First-principles data

Experimentally, As1 Ge1 (monoclinic layered, C2/m) has a band gap of 0.8 eV (single crystal, 77 K, scanning tunnelling spectroscopy). r2SCANh gives monoclinic As1 Ge1 (space group C2/c) a computed band gap of 1.8 eV. HSE06 gives orthorhombic Ba4 Bi1 Li1 Te3 (space group Pnma) a computed band gap of 1.6 eV. HSE06 predicts that Sr2AgAlAs2Se (space group R3m) has a computed band gap of 0.0 eV. HSE06 gives monoclinic In2 Na2 Se6 Si1 (space group Cc) a computed band gap of 2.7 eV. PBE0 predicts that monoclinic Al1 O28 Si8 Y7 (space group C2) has a computed band gap of 7.3 eV. r²SCAN predicts that tetragonal Nb4 O7 Sr2 (space group I4/mmm) has a computed band gap of 0.0 eV. Experimentally, Al1 N1 (hexagonal) has a band gap of 6.2 eV (300 K, direct). HSE06 predicts that orthorhombic Al1 N1 (space group Pbca) has a computed band gap of 5.3 eV. HSE06 predicts that monoclinic Se2 Si1 Ta2 Te2 (space group P2₁/c) has a computed band gap of 0.3 eV.